Calculated properties

With HSE06, we obtain for Cu7Sn in Fm-3m a theoretical band gap of 0.0 eV.
With PBEsol, we obtain for tungsten nitride (W₂N) in P6₃/mmc, #194 (biaxial ε_∥ = +3%, (10-10) plane) a lowest optical phonon at the zone centre (negative if imaginary) of 52.53 cm⁻¹.
Calculations on CaTiCu2Ge in I-4m2 (on the lattice of CaTiIr2Ge) with r2SCAN yield a mean distance to the nearest neighbour of 2.638 Å and a mean distance from the Cu site to its 5 nearest neighbours of 2.549 Å.
Calculations on Zr₄C₂SbS in P-6m2, #187 with r²SCAN-L yield an energy of formation of -1.2 eV/atom.
With PBEsol, we obtain for Mg4LaAl3 in P4/mmm an energy of formation of -0.1 eV/atom.
Calculations on Sr₆S₅Se in C2/m, #12 (biaxial ε_∥ = +0.75%, (001) plane) with r²SCAN+D3(BJ)-ATM yield an energy relative to the unstrained cell of 0.922 meV/atom and a mean in-plane stress, positive in tension of 0.704 GPa.
Calculations on Zr4AgCu in I422 with PBEsol yield a bulk modulus of 118 GPa.
Calculations on Li3UO4 in I4/mmm with HISS yield a largest spin moment on one atom of 0.809 μB.
Calculations on the Ba-Eu-Mg compound BaEu₄Mg in P4/mmm, #123 with PBEsol yield an energy of formation of 0.0 eV/atom.
In the lab, unstrained Si (diamond cubic, Fd-3m) shows a highest zone-centre phonon of 520 cm⁻¹ (single crystal, micro-Raman). Calculations on open-framework Si (Si24) (sheared by +1.12% between the [010] and [001] axes) with PBEsol (remark: without LO-TO splitting) yield a top optical phonon of 528 cm-1.
With PET-OMat-S (machine-learned potential), we obtain for Be2CuAlTe4 in I-42m (remark: without LO-TO splitting) a top optical phonon of 462 cm-1.
With TPSS, we obtain for the Hf-Al compound Hf₂Al in P6₃/mmc, #194 (fixed Nb₂Al cell) a density of states within about 0.2 eV of the Fermi level of 0.765 states/eV per atom.